- ZnCuCoSr (R3m): vdW-DF-cx calculated band-gap energy 0.00 eV
- SnZnNa2Se4 (I-42m), at 4 GPa: HSE calculated band-gap energy 2.45 eV
- C7H8N4Se (P21): DSH calculated band-gap energy 4.52 eV
- RbPbRhF6 (F-43m), at 4 GPa: OFR2 calculated band-gap energy 2.13 eV
- Ge3Bi2Te6 (R3m): BEEF-vdW calculated band-gap energy 0.00 eV; vs lab value: Ge3Bi2Te6 (R-3m): band gap 0.24 eV (0 K, intrinsic conductivity against temperature)
- TiO2(B) (C2/m), +2.25% shear strain between [001] and [010]: HSE calculated band-gap energy 4.44 eV; vs lab value: TiO2 (TiO2 (B), C2/m): band gap 3.0 eV (n-type)
- PtVTiS6 (Cm): r2SCAN+D3(BJ) calculated band-gap energy 0.00 eV
- K2NiF4-type Ca2GeO4 (I4/mmm), +0.5% uniaxial strain along [110]: LC-ωPBE calculated band-gap energy 10.64 eV
- Mo3V3Si2 (R32), +1.8% shear strain between [1-100] and [0001]: HSE calculated band-gap energy 0.00 eV
- Zn4CoY (F-43m), at 10 GPa: rSCAN calculated band-gap energy 0.36 eV
- PdCs2F3Br (Amm2), -1.5% biaxial strain in the (001) plane: HSE12s calculated band-gap energy 3.76 eV
- Al5Cu3Pt2 (P4/mmm), +3.6% uniaxial strain along [110]: HSE calculated band-gap energy 0.00 eV
- Pb2SrCaTe4 (P2/m): GLLB-SC calculated band-gap energy 2.66 eV
- CuGeSiP3 (Cm), Cm order with 57% unlike pairs: DFT-LDA calculated band-gap energy 0.00 eV
- ordered Hf0.25Zr1.75N2O (Imm2): DD-PBE0 calculated band-gap energy 2.99 eV
- Hf3Ge2 (P4/mbm), -2.4% biaxial strain in the (001) plane: HSEsol+SOC calculated band-gap energy 0.00 eV; vs lab value: unstrained Hf3Ge2 (P4/mbm): band gap 0 eV (metallic, no gap)